O4 Si1 Sn1 in C2, #5 by PET-OMat-S (machine-learned potential) => mean atomic volume 18.8 Å^3/atom
O6 Pb1 Sr2 Zr1 in P4/mmm, #123 by GGA-PBEsol => mean atomic volume 14.6 Å^3/atom
A15 triniobium aluminide, -0.5% biaxial strain in the (110) plane by r²SCAN => mean atomic volume 17.4 Å^3/atom
tetragonal rutile tin dioxide by GGA-PBEsol => mean atomic volume 12.2 Å^3/atom [experimental value: volume 11.91 Å³/atom (diffraction)]
AlB2-type scandium diboride in P6/mmm, #191, at 12 GPa by DFT-LDA => mean atomic volume 9.1 Å^3/atom [experimental value: ScB2 (P6/mmm) at ambient pressure: volume 10.08 Å³/atom (diffraction)]
Ge1 Si1 Ti2 in P2/m, #10, -1.5% biaxial strain in the (001) plane by PET-OMAD-S (machine-learned potential) => mean atomic volume 14.5 Å^3/atom
Al7 Cu1 in P-6m2, #187 by GGA-PBE => mean atomic volume 15.8 Å^3/atom
Nb3 P4 Ta1 in Pmm2, #25, +1.2% biaxial strain in the (010) plane by GGA-PBEsol => mean atomic volume 15.7 Å^3/atom